Simulation summary

Formula	Symmetry	expt.	Method	Volume per atom [Å^3/atom]
La5InSe4	I4/m, No. 87	-	PBEsol	28.6
body-centered cubic W	-	volume = 15.85 Å³/atom (298 K, diffraction)	PET-MAD-S 1.6 (machine-learned potential)	15.9
Al7P4Sb2As	P1, No. 1	-	revTPSS	23.1
CdPb3Ta4O14	R-3m, No. 166	-	PBEsol	13.6